Simulation summary

As measured, ZnNi (Pm-3m) has a volume of 12.30 Å³/atom (diffraction). When beta-ZnNi (space group Pm-3m, no. 221) is calculated with PET-OMat-S (machine-learned potential), the cell volume per atom is 12.0 Å³ per atom. When SnGeSi2O8 (space group Immm, no. 71) is calculated with PBEsol, the cell volume per atom is 9.3 Å³ per atom. We ran PBEsol on GaInCu2O4 (space group P-3m1, no. 164) (+0.5% [0001] uniaxial strain) and found that its mean transverse strain ε_trans is -0.197 %. We ran PBE on ZrWTi2O8 (space group Pmmm) and found that its cell volume per atom is 11.6 Å³ per atom. We ran rigid-ion Morse (force field) on TiZrSr2O6 (space group Amm2, no. 38) (Amm2 symmetry before relaxation) (remark: doubtful) and found that its B_0 is 175 GPa. When SnTi2SrO6 (space group P4/mmm, no. 123) is calculated with mBJ, the harmonic mean of the directional hole effective masses is 0.531 m0. When silicon diselenide (SiSe2) (space group I-42d, no. 122) is calculated with r2SCAN (remark: doubtful), the electron effective mass is 0.55 m0. When Ni4Cs2O7 (space group P-31m, no. 162) is calculated with PBE+U, the enthalpy of formation is -0.94 eV per atom. We ran PET-OMat-S (machine-learned potential) on Fe7CoMnNi5 (space group P4mm) and found that its cell volume per atom is 11.1 Å³ per atom. When HfSc2SrO6 (space group R32, no. 155) (at 12 gigapascals) is calculated with PBEsol, the theoretical VBM–CBM gap is 2.91 eV. We ran PBE on HoMnSi (space group Pnma) and found that its cell volume per atom is 18.1 Å³ per atom. We ran PBE on MoWN2 (space group Pmm2, no. 25) (+3% biaxial strain parallel to (001)) and found that its lattice constant a is 2.955 angstrom, its unit-cell edge length b is 2.964 angstrom, its lattice parameter c is 4.885 angstrom, its ρ_calc is 11.95 g cm⁻³, its ⟨d_NN⟩ is 2.204 angstrom and its shortest N–X distance (X in the first shell) is 2.165 angstrom. When ThB2C (space group R-3m) is calculated with vdW-DF-cx, the N(E) within ~0.4 eV of E_F is 0.245 states/eV per atom. When CuCoTa (space group Cmcm, no. 63) (applied [001]–[010] shear of +3%) is calculated with EAM (force field), the strain energy is 1.830 meV atom⁻¹ and the stress in shear is 1.471 GPa. We ran PBE0@PBE on Ga5InP3As3 (space group Pm, no. 6) (+3% [001] uniaxial strain) and found that its theoretical E_g^dir is 1.960 eV. Measurements on LaFeO3 (Pnma) find an ordered moment of 4.6 μB (for Fe). We ran SCAN on lanthanum ferrite (LaFeO3) (space group R-3c, no. 167) and found that its N(E) within ~0.2 eV of E_F is 0.309 states/eV per atom, its spin polarization ratio near the Fermi energy is -33.97 % and its maximum local spin moment is 3.642 μ_B.